DFT results

Task: estimate the r²SCAN result for TbAsO₄ (No. 141).
Answer: volume 13.2 Å³ per atom
In the lab, it shows a volume of 13.33 Å³/atom (diffraction).

Task: estimate the r²SCAN+U result for AlV₃O₆ (No. 5).
Answer: volume 10.6 Å³ per atom

Task: estimate the HSE06+D3 result for chalcopyrite-ordered GaSb₀.₅As₀.₅.
Answer: volume 24.7 Å³ per atom

Q: What does r²SCAN give for Y₃SnSe₂ (No. 15)?
A: The volume is 26.2 Å³ per atom.

Task: estimate the r²SCAN result for CaSiO₃ (No. 14).
Answer: volume 12.3 Å³ per atom
Measurements on CaSiO3 (P-1) find a volume of 13.23 Å³/atom (diffraction).

Q: What does r²SCAN give for GaV₄S₈ (No. 216)?
A: The volume is 17.6 Å³ per atom.
Experiment gives it a volume of 17.34 Å³/atom (diffraction).

Q: What does r²SCAN+rVV10 give for ordered Mg₀.₁₂₅Hg₀.₈₇₅Te (No. 216)?
A: The volume is 34.6 Å³ per atom.

Task: estimate the r²SCAN+rVV10 result for Cd2MnTe3 (P3m1).
Answer: volume 33.4 Å³ per atom